Calculated properties

1. cubic lanthanum dihydride, +1% biaxial strain in the (001) plane: GGA-PBEsol room-temperature resistivity 16.6 μΩ-cm; vs experimental value: unstrained LaH2 (Fm-3m): resistivity 30 μΩ cm (295 K)
2. rocksalt lanthanum antimonide: GGA-PBEsol (remark: doubtful) room-temperature resistivity 37.5 μΩ-cm
3. CuAl2-type In2Ag: GGA-PBEsol room-temperature resistivity 10.3 μΩ-cm
4. TiMoN2 [P-6m2, #187], on the lattice of HfTiN2: GGA-PBEsol (remark: doubtful) room-temperature resistivity 74.3 μΩ-cm
5. alpha-zirconium, +2% biaxial strain in the (0001) plane, other dimensions held: GGA-PBEsol room-temperature resistivity 51.4 μΩ-cm; vs experimental value: unstrained Zr (P63/mmc): resistivity 41 μΩ cm (293 K, soft)
6. Pd [Fm-3m], +1.2% uniaxial strain along [001]: GGA-PBEsol room-temperature resistivity 8.3 μΩ-cm; vs experimental value: unstrained Pd (Fm-3m): resistivity 10.8 μΩ cm (bulk value)
7. WTiC [P3m1, #156]: r²SCAN (remark: doubtful) room-temperature resistivity 76.9 μΩ-cm
8. Ni2LaSi2 [I4/mmm, #139]: GGA-PBEsol room-temperature resistivity 25.7 μΩ-cm
9. Ti2HfC3 [I4/mmm, #139]: GGA-PBEsol room-temperature resistivity 20.0 μΩ-cm
10. vanadium (V) [Im-3m, #229], +1% uniaxial strain along [001]: r²SCAN (remark: doubtful) room-temperature resistivity 30.2 μΩ-cm; vs experimental value: unstrained V (bcc, Im-3m): resistivity 20 μΩ cm (298 K)
11. Cu2La [P6/mmm, #191], at 2.5 GPa: GGA-PBEsol (remark: doubtful) room-temperature resistivity 18.8 μΩ-cm
12. tantalum phosphide (TaP) [P-6m2, #187]: r²SCAN (remark: doubtful) room-temperature resistivity 20.3 μΩ-cm; vs experimental value: TaP (I41md): resistivity 77.98 μΩ cm (single crystal, in the basal plane, 300 K, dc transport in a PPMS)
13. fcc silver, +1.5% shear strain between [001] and [110]: r²SCAN room-temperature resistivity 1.8 μΩ-cm; vs experimental value: unstrained Ag (Fm-3m): resistivity 1.59 μΩ cm (bulk)
14. Li2AlZn [F-43m], 1 + 1 superlattice: GGA-PBEsol room-temperature resistivity 6.0 μΩ-cm
15. hcp Hf [P63/mmc], at 4 GPa: r²SCAN room-temperature resistivity 25.9 μΩ-cm; vs experimental value: Hf (P63/mmc) at ambient pressure: resistivity 29.4 μΩ cm (273 K)
16. V2CN [P-6m2, #187]: GGA-PBEsol room-temperature resistivity 13.9 μΩ-cm
17. AlB2-type yttrium diboride: GGA-PBEsol room-temperature resistivity 12.9 μΩ-cm; vs experimental value: resistivity 39 μΩ cm (298 K)
18. hexagonal tungsten carbide [P-6m2, #187]: r²SCAN room-temperature resistivity 12.8 μΩ-cm; vs experimental value: resistivity 19.2 μΩ cm (printed as conductivity)
19. ZrVC2 [P-6m2, #187], on the lattice of VTaC2: GGA-PBEsol room-temperature resistivity 15.1 μΩ-cm
20. Ru3Pt [Pmmm, #47], on the lattice of PtCu3: GGA-PBEsol room-temperature resistivity 6.3 μΩ-cm
21. Nb2CAs MAX phase: GGA-PBEsol room-temperature resistivity 17.1 μΩ-cm; vs experimental value: resistivity 130 μΩ cm (211 MAX phase, 300 K)
22. TiZr2C3 [P-3m1, #164]: GGA-PBEsol room-temperature resistivity 16.6 μΩ-cm
23. body-centered tetragonal indium, at 2 GPa: r²SCAN (remark: doubtful: it relaxed to a cell whose proportions differ from the given one's by over 8%) room-temperature resistivity 7.9 μΩ-cm; vs experimental value: In (I4/mmm) at ambient pressure: resistivity 8.33 μΩ cm (273 K)
24. WC-type molybdenum monocarbide, -0.75% uniaxial strain along [11-20]: GGA-PBEsol room-temperature resistivity 7.6 μΩ-cm; vs experimental value: unstrained MoC (hexagonal): resistivity 50 μΩ cm